Computed values

[DFT (PBEsol)] Fe3Pt2 (P4/mmm), no spin: lattice parameter a = 2.598 Å, unit-cell edge length c = 17.83 Å, calculated density = 15.39 g/cc, ⟨dNN⟩ = 2.534 Å
[DFT (PBE)] VFe2Al (#225): lattice parameter a = 5.701 Å, calculated density = 6.796 g/cc, ⟨dNN⟩ = 2.469 Å [experiment: a = 5.76 Å]
[DFT (PBEsol)] Sr2HfTiO6 (#99), (001) biaxial strain, ε = +3%: lattice parameter a = 5.793 Å, unit-cell edge length c = 4.010 Å, calculated density = 6.139 g/cc, ⟨dNN⟩ = 2.109 Å, shortest Sr nearest-neighbour distance = 2.739 Å, longest Sr bond length in the first coordination shell = 3.001 Å
[rev-vdW-DF2] SnPbSeTe (#160): lattice parameter a = 4.434 Å, unit-cell edge length c = 21.71 Å, calculated density = 7.178 g/cc, ⟨dNN⟩ = 3.086 Å, shortest Sn nearest-neighbour distance = 3.032 Å, longest Sn bond length in the first coordination shell = 3.177 Å
[DFT (r2SCAN)] CoNi2Si6 (#71), pressure: 2.5 GPa: lattice parameter a = 3.758 Å, b = 5.323 Å, unit-cell edge length c = 11.26 Å, calculated density = 5.083 g/cc, ⟨dNN⟩ = 2.290 Å, shortest Ni nearest-neighbour distance = 2.306 Å
[DFT (PBE)] hexagonal cadmium(II) telluride: lattice parameter a = 4.676 Å, unit-cell edge length c = 7.665 Å, calculated density = 5.492 g/cc, ⟨dNN⟩ = 2.866 Å, shortest Te nearest-neighbour distance = 2.866 Å, longest Te bond length in the first coordination shell = 2.871 Å [experiment: a = 4.57, c = 7.47 Å, density = 5.9 g/cm³ (wurtzite, 300 K)]
[DFT-LDA] CoAuCuIn (#216): lattice parameter a = 6.066 Å, calculated density = 12.93 g/cc, ⟨dNN⟩ = 2.626 Å, shortest In nearest-neighbour distance = 2.626 Å, longest In bond length in the first coordination shell = 2.626 Å
[PBE+U] Bi2Cr2Mn2O9 (#55): lattice parameter a = 8.299 Å, b = 8.761 Å, unit-cell edge length c = 6.219 Å